Compound & Space group & Theory & Result & expt. \\
\hline
YAsF$_{8}$ & P2/m, #10 & PBE & density ρ 2.57 g/cm³; formation energy ΔE$_{cp}$ relative to the most competing phases 17 meV atom⁻¹; atomization energy per atom 4.50 eV per atom & - \\
Th (thorium) & Fm$\bar{3}$m, #225 & r2SCAN & density ρ 12.04 g/cm³; atomization energy per atom 5.94 eV per atom; DOS at the Fermi level 1.16 per eV per atom & density = 11.72 g/cm³ (ccp), cohesive energy = 575.3 kJ/mol (enthalpy of atomisation) \\
FeO (iron(II) oxide) & R$\bar{3}$m, #166 & r²SCAN+U & maximum atomic magnetic moment μ$_{max}$ 3.80 μ_B; μ_0M_s 0.27 T; Fermi-level spin polarization magnitude 85 %; magnetic energy difference ΔE = E$_{other}$ − E$_{FM}$ (lowest-energy other order) -36 meV per magnetic atom & FeO (Fm-3m): ordered moment = 4.03 μB (for Fe, for the composition Fe₀.₉₉O, at 8 K, by neutron diffraction, on a powder) \\
NiTbGe$_{3}$ & Cmmm, #65 & r2SCAN & density ρ 8.10 g/cm³; formation energy ΔE$_{cp}$ relative to the most competing phases -10 meV atom⁻¹; DOS at the Fermi level 0.25 per eV per atom & - \\
SnCrMo$_{3}$V$_{5}$ & Cm, #8 & PBE & ΔH$_{f}$ -0.06 eV per atom & - \\
B$_{13}$C$_{2}$ & R$\bar{3}$m, #166 & r2SCAN & shear modulus of elasticity 165 GPa; elastic modulus 399 GPa & shear modulus = 203 GPa, Young's modulus = 475 GPa \\
Ba3Cr2O8 & C2 & r²SCAN+U+rVV10 & net spin moment 0.15 μB per atom & - \\
AuHg$_{2}$Se$_{2}$F & C2/m, #12 & r²SCAN+D4 & net spin moment 0.00 μB per atom & - \\